When LiMg2InSe4 in Pmn21 is calculated with HSE, the calculated least direct gap is 3.11 eV.

When NiTaS₂ in No. 186 (spin polarization neglected) is calculated with r²SCAN, the density is 8.12 g/cm³, the cohesive energy is 5.55 eV/atom and the states at Fermi level is 0.599 per eV per atom.

When CaEuOTe in P4/nmm is calculated with r²SCAN (remark: the magnetic order is undecided), the largest atomic moment is 6.62 μB, the magnetisation is 0.85 T, the size of the spin polarisation at Fermi level is 90 % and the lead of parallel spins over the best other order is 0.0 meV per magnetic atom.

When TiMo₂C₂ in No. 62 is calculated with GGA-PBEsol, the calculated band gap is 0.00 eV.

When NaTaWO6 in P3 (no spin) is calculated with r²SCAN, the calculated band gap is 4.28 eV.

When Pt2ZnAl in P4/mmm is calculated with r²SCAN, the net moment is 0.00 μB per atom.

We ran GGA-PBE on V6BeAl in Pm-3 and found that its energy of formation is -0.04 eV per atom.

As measured, AgTe3 (R3m) has a volume of 28.44 Å³/atom (diffraction). When AgTe₃ in No. 14 is calculated with r²SCAN, the volume is 34.8 Å³ per atom.